DFT results

Crystal	Space group	Case	Method	Remark	Result	measured
YMg2 intermetallic	P4/nmm	-	DFT (r2SCAN)	-	volume 26 Å³/atom	YMg2 (P63/mmc): volume 25.47 Å³/atom (diffraction)
tin in the (001) face of silicon at +0.9 percent strain with the chlorine chemical potential set to Δμ = −0.03 eV	-	-	our DFT code (LDA)	-	γ 0.340 J/m²; distance from a phase boundary 1 eV; segregation energy E_seg -0.100 eV	-
CdTe with 25% ZnTe, doped with 10^17.75 cm⁻³ Sb, grown at 1000 °C with anion share 0.2	-	-	VASP (PBEsol with hybrid band edges)	-	log10 of the compensating charge density in e/cm³ 17.23; supersaturation of the dopant -0.479 eV	-
yttrium cobalt boride YCo2B2	I4/mmm	-	DFT (r2SCAN)	-	density 6.45 g/cm^3; cohesive energy 5.72 eV per atom; Fermi-level density of states 0.298 per eV per atom	-
ZrCu4Al8 intermetallic	I4/mmm	pH: 7	a Pourbaix diagram (r2SCAN, with tabulated energies of ions and oxides)	-	Pourbaix decomposition energy at pH 7 and 1.23 V 6.03 eV per atom; proportion of atoms other than O and H forming aqueous or gaseous species at 1.23 V and pH 7 0.0 %; PBR based on oxygen-containing solid products (pH 7, 1.23 V) 2.6	-
WSe2 with 20% MoSe2, doped with 10^20.65 cm⁻³ Nb, grown at 1100 °C with anion share 0.75 and 10^−4 bar of hydrogen, annealed at 550 °C	-	-	VASP (PBEsol with hybrid band edges)	-	log₁₀ of the free-hole density n_h in cm⁻³ 20.65; E_A − E_V 0.141 eV; supersaturation of the dopant -0.119 eV	-
copper scandium selenide CuScSe2	P3m1	H in an interstitial position	the study of a defect (r2SCAN, against HSE06's band edges)	-	defect formation energy E_f (E_F at midgap, most favorable chemical potentials) 1.92 eV	-
Tm3Cu4Si4	Immm	(017) surface	DFT (r2SCAN)	on (017), nearest to Cu and Tm	dissociation barrier of adsorbed NH3 (r2SCAN) 0.88 eV; DFT-r2SCAN transition-state energy for bond cleavage in NH3 -0.28 eV	-
VV⁰ with Sn at a back site in 3C-SiC strained by (−0.2%, −0.2%, −0.2%)	-	-	r2SCAN energies of spin-polarised determinants	-	energy of the spin-zero state above the triplet 0.16 eV	-
Y3MgNi2Ag	Pmmn	-	DFT (r2SCAN)	-	density 5.61 g/cm^3; E_hull (compound itself excluded from the hull) 45 meV/atom; cohesive energy 4.04 eV per atom; Fermi-level density of states 0.69 per eV per atom	-
barium aluminum hafnium oxide Ba4Al2Hf2O11	P6_3/mmc	compare: mixture	PBEsol against the same mixture	-	PBEsol decomposition energy ΔE_decomp (compound minus competing-phase mixture) 23 meV/atom	-
orthorhombic LaGaO3	Pnma	-	DFT (r2SCAN)	-	net spin moment 0.0 μB per atom	-
strontium mercury tin sulfide SrHgSnS4	I-4	-	DFT (r2SCAN)	-	volume 26 Å³/atom	-
ZnGa7Te8	R3m	-	DFT (r2SCAN)	-	net spin moment 0.0 μB per atom	-
lanthanum iridium silicide La2IrSi3	P6/mmm	-	DFT (r2SCAN)	-	formation enthalpy -1.0 eV per atom	-
Pd/Pt(111) (ε = +0.5%, T = 240 °C)	-	-	RPBE harmonic vibrations	-	atop M–CO stretch frequency 445 cm^-1; atop CO C-O stretch 2056 cm^-1	-